Calculated properties

AM05 run on Sn₇Se₂Te₅ (C2/m) finished: calculated VBM–CBM gap = 0.00 eV
vdW-DF-cx run on CaLaNi₂Si₄ (Amm2) finished: calculated VBM–CBM gap = 0.00 eV
HSE06 run on Sr₂PdPtO₆ (P312) finished: calculated VBM–CBM gap = 2.88 eV
r2SCAN run on MgZr₂Rh₃ (P4/mmm), in the MgTi₂Rh₃ lattice finished: calculated VBM–CBM gap = 0.00 eV
B3LYP+SOC run on HgZn3Se4 (P-43m) finished: calculated VBM–CBM gap = 1.46 eV
OFR2 run on SrTiSb (I4/mmm), (110) biaxial strain, ε = +0.5% finished: calculated VBM–CBM gap = 0.00 eV
HSE06 run on CsKRb2Li4Te4 (I4mm), +0.75% biaxial strain in the (001) plane finished: calculated VBM–CBM gap = 3.08 eV
evGW0@r²SCAN run on CaTlInCl₄ (Cm) finished: calculated VBM–CBM gap = 5.14 eV
PBEsol run on Zr₂Ir (I4/mmm) finished: calculated VBM–CBM gap = 0.00 eV; vs experiment: Zr2Ir (I4/mcm): band gap 0 eV (a metal, no gap)
r²SCAN+SOC run on CaAu₂Se₂ (P-3m1), in the CaAg₂Se₂ lattice finished: calculated VBM–CBM gap = 0.00 eV
N12 run on Ge4TeSeS4 (P1) (remark: doubtful: it relaxed to a cell whose proportions differ from the given one's by over 8%) finished: calculated VBM–CBM gap = 1.71 eV
PBEsol run on BaCu₃O₄ (Cmmm) finished: calculated VBM–CBM gap = 0.00 eV
HSE06 run on AlInAsSb (R3m) finished: calculated VBM–CBM gap = 0.74 eV
HSE06 run on chalcopyrite ZnGeAs₂ finished: calculated VBM–CBM gap = 0.98 eV; vs experiment: band gap 1.15 eV (chalcopyrite, at Γ)
LDA run on Pb₅S₂Se₂Te (R3m), +2% uniaxial strain parallel to [0001] finished: calculated VBM–CBM gap = 0.48 eV
HSE06 run on LiInS₂ (P3m1) finished: calculated VBM–CBM gap = 3.26 eV; vs experiment: LiInS2 (Pna21): band gap 3.57 eV (298 K)